Within DFT-HSE06, BiVO<sub>4</sub> (Pbcn) is found to have a computed least direct gap of 3.73 eV and a computed band gap with spin-orbit coupling of 3.49 eV.
Within r2SCAN+U, a neutral oxygen vacancy in MgVSi<sub>2</sub>O<sub>6</sub> (C2/c) is found to have a change of the net moment by a vacancy of 0.00 μB.
Within r2SCAN, against HSE06's band edges, a hydrogen interstitial defect in wurtzite-stannite Cu<sub>2</sub>MgSiS<sub>4</sub> is found to have a defect's donor level, below the conduction-band bottom of 1.82 eV, a defect's deepest level, from the nearer band edge of 1.25 eV, a defect's acceptor level, above the valence-band top of 1.25 eV and a formation energy of interstitial H⁺ at the valence-band top of 0.85 eV.
TiS<sub>3</sub> (P2<sub>1</sub>/m) (no spin) was studied in r2SCAN+rVV10, where its shear modulus equals 27.5 GPa and its Young's modulus equals 68.3 GPa.
Within r2SCAN+rVV10, Li5AlSi2O8 (C2) is found to have a bulk modulus of 85 GPa.
Within r2SCAN+rVV10, the (10-11) surface of Zr2Be17 (R-3m) is found to have a work function of 4.5 eV.
Within r2SCAN+rVV10, MgSn2As2 (R-3m) is found to have an energy of formation of -0.3 eV/atom.
Within r2SCAN+rVV10, Hg<sub>3</sub>Cd<sub>8</sub>TcTe<sub>12</sub> (P1) is found to have a computed band gap of 0.5 eV.
Ti<sub>6</sub>N (P-31c) was studied in DFT-r2SCAN, where its net moment equals 0.0 μB/atom.
orthorhombic-II HfO<sub>2</sub> was studied in r2SCAN for the defects, against the other code's G0W0 band edges, where its p-type doping limit above G0W0's valence-band top equals 1.72 eV and its n-type doping limit below G0W0's conduction-band bottom equals -0.24 eV.
TlBi<sub>16</sub>Sc<sub>15</sub>O<sub>48</sub> (R3) was studied in DFT-r2SCAN, where its net moment equals 0.0 μB/atom.
Within DFT-HSE06, In3TaO7 (P-1) is found to have a least vertical distance from the electrons' band to the next, near its edge, in HSE06, up to 5 eV of 2.00 eV.
The (111) surface of La<sub>2</sub>Pt<sub>3</sub>Ge (Pmm2) was studied in the study of adsorption in BEEF-vdW (on RPBE's structures), where its spread of the adsorption energy of H over BEEF-vdW's ensemble equals 0.11 eV.
Within DFT-r2SCAN, GdNbO<sub>4</sub> (C2/c) (remark: without LO-TO splitting) is found to have a top optical phonon of 807 cm-1.
Y<sub>5</sub>Ge<sub>3</sub>C (P6<sub>3</sub>/mcm) was studied in r2SCAN+rVV10, where its net moment equals 0.0 μB/atom.
ordered Mg<sub>0.75</sub>Zn<sub>0.25</sub>Se (Pmn2<sub>1</sub>) was studied in DFT-HSE06, where its computed band gap equals 3.4 eV.
YRhSi (Pnma) was studied in DFT-r2SCAN, where its volume equals 18 Å³/atom.
Within DFT-HSE06, Ni<sub>7</sub>VS<sub>16</sub> (R-3) is found to have a computed band gap of 1.9 eV.
Within DFT-r2SCAN, the (110) surface of Mg2AgGa3 (Pmm2) (remark: perhaps lowered by a distortion) is found to have a surface energy of 0.7 J/m2.
The (010) surface of ordered Hg<sub>0.25</sub>Zn<sub>0.75</sub>Se (Pmn2<sub>1</sub>) (another cut) was studied in DFT-r2SCAN, where its surface energy equals 0.3 J/m2.
Within r2SCAN+rVV10, the (110) surface of MgC<sub>20</sub>N<sub>2</sub>F<sub>28</sub> (P-1) is found to have a surface energy of 0.1 J/m2.
Within DFT-r2SCAN, UCoSn (P-62m) is found to have a net moment of 0.7 μB/atom. Experiment gives it a saturation moment per atom of 0.4033 μB.
Within a fit to the RPA's screening (on r2SCAN's bands), α-La<sub>2</sub>S<sub>3</sub> is found to have an inverse range of the screening of 1.31 Å⁻¹.
Hg<sub>4</sub>BeTe<sub>5</sub> (I-4) was studied in r2SCAN+rVV10, where its energy of formation equals -0.2 eV/atom.
Within a learned potential, on slabs that it relaxed and DFT didn't, G-phase Ti<sub>6</sub>Ni<sub>16</sub>Si<sub>7</sub> is found to have a mean surface energy of the equilibrium shape, from slabs that a learned potential relaxed and DFT didn't of 2.657 J/m², a share of the equilibrium shape on its main form of face, from slabs that a learned potential relaxed and DFT didn't of 43 %, a flatness of the equilibrium shape, from slabs that a learned potential relaxed and DFT didn't of 1, an elongation of the equilibrium shape, from slabs that a learned potential relaxed and DFT didn't of 1 and a sphericity of the equilibrium shape, from slabs that a learned potential relaxed and DFT didn't of 0.98.
CaIn<sub>2</sub>GeN<sub>4</sub> (I-42m) was studied in DFT-HSE06, where its computed band gap equals 1.8 eV.
Within DFT-r2SCAN, the (121) surface of antipolar orthorhombic ZrO<sub>2</sub> is found to have a surface energy of 1.3 J/m2. Experiment gives ZrO2 (monoclinic, P21/c) a mean surface energy of 2.9 J/m² (surface enthalpy, hydrated surface, averaged over facets, calorimetry on nanoparticles).
Within r2SCAN+rVV10, a neutral Te vacancy in Bi2SbTe3 (P-3m1) is found to have a change of the net moment by a vacancy of 0.00 μB.
The (10-10) surface of ZrZn3 (P63/mmc) was studied in DFT-r2SCAN, where its work function equals 4.3 eV.
Within DFT-r2SCAN, AuSbS (Pnma) is found to have a net moment of 0.0 μB/atom.
Within DFT-r2SCAN, LiCu<sub>2</sub>Ge (Fm-3m) is found to have a density of 6.91 g/cm³, an energy above competing phases of 16 meV/atom, a cohesive energy of 3.48 eV/atom and a states at Fermi level of 0.23 per eV per atom.
Within DFT-r2SCAN, the (105) surface of CaCo<sub>2</sub>Si<sub>3</sub> (I4/mmm) (no spin) is found to have a work function of 3.8 eV.